Crystal, Space group, Case, Method, Remark, Result, expt.
PrCoSi, P4/nmm, -, MS-B86bl, 4f moments left out, N(E) within ~0.2 eV of EF 0.448 states/eV per atom; DOS spin polarization near EF 58.91 %; largest local magnetic moment (spin contribution) 0.390 μ_B, -
RuPtGaGe, No. 216, -, DFT-HSE06, -, N(E) within ~0.2 eV of EF 0.825 states/eV per atom; mean magnitude of the group velocity on the Fermi surface 3.598 10⁵ m/s, -
Sc6Sn2O, P-3m1, -, r2SCAN-L, -, N(E) within ~0.2 eV of EF 1.218 states/eV per atom, -
RuRh4Ga5, No. 123, -, DFT-r2SCAN, -, N(E) within ~0.2 eV of EF 0.263 states/eV per atom, -
MgSc2In, No. 63, -, r2SCAN+rVV10+SOC, -, N(E) within ~0.2 eV of EF 0.705 states/eV per atom, -
La2Sc3P4As, No. 44, -, DFT (LDA), -, N(E) within ~0.2 eV of EF 0.136 states/eV per atom, -
ordered Ti0.5Zr0.5VN2, No. 156, -, BEEF-vdW, -, N(E) within ~0.2 eV of EF 0.600 states/eV per atom, -
La3CoSn, No. 221, -0.8% biaxial strain parallel to (111), OFR2, -, N(E) within ~0.2 eV of EF 0.712 states/eV per atom; E(ε) − E(0) 1.546 meV atom⁻¹; average in-plane stress (tensile positive) -0.947 GPa, -
Cr3Si-type Mo3Sn, -, -, WC, -, N(E) within ~0.2 eV of EF 0.568 states/eV per atom, -
YHfIr2Al, No. 119, -, BEEF-vdW, -, N(E) within ~0.2 eV of EF 0.682 states/eV per atom, -
Ti3Fe, Immm, -, DFT-r2SCAN, -, N(E) within ~0.2 eV of EF 0.969 states/eV per atom; mean magnitude of the group velocity on the Fermi surface 2.388 10⁵ m/s, -
CuIn, P63/mmc, +3% uniaxial strain along [1-100], r2SCAN+D3(BJ), -, N(E) within ~0.2 eV of EF 0.404 states/eV per atom; mean magnitude of the group velocity on the Fermi surface 10.85 10⁵ m/s; E(ε) − E(0) 1.845 meV atom⁻¹; uniaxial stress σ (positive in tension) 0.883 GPa, -
PdAg3, No. 221, -, DFT-HSE06, doubtful, N(E) within ~0.2 eV of EF 0.211 states/eV per atom, -
Ca6Al2C, No. 12, at the lattice parameters of Ca6Al2O, DFT-r2SCAN, -, N(E) within ~0.2 eV of EF 1.046 states/eV per atom, -
Pt3Se4Te2, No. 156, "uniaxial strain ∥ [11-20]: +1.6%, transverse dimensions constant", rVV10, -, N(E) within ~0.2 eV of EF 0.358 states/eV per atom; E(ε) − E(0) 2.710 meV atom⁻¹; uniaxial stress σ (positive in tension) 2.309 GPa, -
TiNbWN3, Cm, -, DFT-PBEsol, -, N(E) within ~0.2 eV of EF 0.130 states/eV per atom; shear modulus (VRH average) 244.6 GPa; VRH-averaged elastic modulus E 594.8 GPa; Poisson's ratio (Voigt–Reuss–Hill average) 0.216; polycrystalline longitudinal elastic wave velocity vl 8.155 km/s; polycrystalline shear wave velocity 4.911 km/s, -
BaLaZr2O6, No. 123, -, DFT-HSE06, -, N(E) within ~0.2 eV of EF 0.272 states/eV per atom, -
ScFeO3, Amm2, -, DFT-PBEsol, not the ground state, N(E) within ~0.2 eV of EF 0.386 states/eV per atom; DOS spin polarization near EF -40.02 %; shear modulus (VRH average) 44.09 GPa; VRH-averaged elastic modulus E 116.8 GPa; largest local magnetic moment (spin contribution) 3.286 μ_B; Poisson's ratio (Voigt–Reuss–Hill average) 0.325, "ScFeO3 (R3c): ordered moment 3.71 μB (for Fe, 5 K, neutron powder diffraction)"
TiMoZnAl, No. 47, -, DFT-HSE06, -, N(E) within ~0.2 eV of EF 0.309 states/eV per atom; mean magnitude of the group velocity on the Fermi surface 6.051 10⁵ m/s, -
Hf3Mo2Pd, No. 123, at the lattice parameters of Nb3Mo2Pd, DFT-PBEsol, -, N(E) within ~0.2 eV of EF 0.836 states/eV per atom; unscreened plasma energy averaged over polarisation directions 5.343 eV; ωp (basal plane) 5.677 eV; Drude plasma frequency for light polarized along c 4.601 eV; mean ρ0 × λ over crystal directions 8.825 10⁻¹⁶ Ω m²; product of resistivity and electron mean free path in the ab plane 7.640 10⁻¹⁶ Ω m², -
Y2AgSn, No. 38, -, SCAN, -, N(E) within ~0.2 eV of EF 0.624 states/eV per atom; mean magnitude of the group velocity on the Fermi surface 3.178 10⁵ m/s, -
CaGaSi, No. 47, at the lattice parameters of SrGaSi, rVV10, -, N(E) within ~0.2 eV of EF 0.398 states/eV per atom, -
α′-Ag3In, No. 221, -, DFT-PBEsol, -, N(E) within ~0.2 eV of EF 0.295 states/eV per atom; mean magnitude of the group velocity on the Fermi surface 12.23 10⁵ m/s; unscreened plasma energy averaged over polarisation directions 8.431 eV; mean ρ0 × λ over crystal directions 9.068 10⁻¹⁶ Ω m², -
Ta5W4, No. 164, -, HISS, -, N(E) within ~0.2 eV of EF 0.616 states/eV per atom, -
fluorite-type CoSi2, Fm-3m, +2% biaxial strain in the (111) plane, DFT-HSE06, -, N(E) within ~0.2 eV of EF 0.274 states/eV per atom; mean magnitude of the group velocity on the Fermi surface 9.321 10⁵ m/s, -
TiNbZn2, No. 123, -2% uniaxial deformation along [100], WC, -, N(E) within ~0.2 eV of EF 0.704 states/eV per atom; mean magnitude of the group velocity on the Fermi surface 3.792 10⁵ m/s, -
Pt4AuCu, No. 123, -, DFT-HSE06, -, N(E) within ~0.2 eV of EF 0.791 states/eV per atom, -
AgSn2, Pnnm, -, AM05, -, N(E) within ~0.2 eV of EF 0.392 states/eV per atom, -
AuPd, No. 156, -, DFT-HSE06, -, N(E) within ~0.2 eV of EF 0.586 states/eV per atom; mean magnitude of the group velocity on the Fermi surface 4.940 10⁵ m/s, -
Mg2NiAu, Fm-3m, -, vdW-DF-C09, -, N(E) within ~0.2 eV of EF 0.423 states/eV per atom; mean magnitude of the group velocity on the Fermi surface 8.174 10⁵ m/s, -
nickel diselenide, No. 164, -, r2SCAN+rVV10, -, N(E) within ~0.2 eV of EF 0.435 states/eV per atom; mean magnitude of the group velocity on the Fermi surface 4.938 10⁵ m/s, -
Mg3RhAg2, No. 123, -, vdW-DF, -, N(E) within ~0.2 eV of EF 0.323 states/eV per atom, -